We ran r²SCAN+U on PbFeMo$_2$O$_8$ [C2/m, monoclinic] and found that its mean atomic volume is 16.1 Å³/atom.

When Ba$_2$La$_3$S$_6$ [C2/m, monoclinic] is calculated with r²SCAN+rVV10, the mean atomic volume is 30.8 Å³/atom.

When C$_7$H$_7$NO [P2$_1$/c, monoclinic] is calculated with r²SCAN+rVV10, the mean atomic volume is 8.8 Å³/atom.

We ran DFT-r2SCAN on Ag4TeSe [Amm2] and found that its mean atomic volume is 22.8 Å³/atom.

In the lab, C5H2Cl3N (P21/c) shows a volume of 15.49 Å³/atom (298 K, diffraction). When C$_5$H$_2$Cl$_3$N [P2$_1$/c, monoclinic] is calculated with r²SCAN+rVV10, the mean atomic volume is 14.4 Å³/atom.

When Rb$_2$Zn$_3$PdF$_{12}$ [R-3m, rhombohedral] is calculated with DFT-r2SCAN, the mean atomic volume is 15.7 Å³/atom.

When orthorhombic AuCaLaSi3 [Fmmm, orthorhombic] is calculated with DFT-r2SCAN, the mean atomic volume is 22.0 Å³/atom.

As measured, C6H14Cl2MnN2O4 (P21) has a volume of 10.40 Å³/atom (293 K, diffraction). We ran r²SCAN+rVV10 on C$_6$H$_{14}$Cl$_2$MnN$_2$O$_4$ [P2$_1$, monoclinic] and found that its mean atomic volume is 9.9 Å³/atom.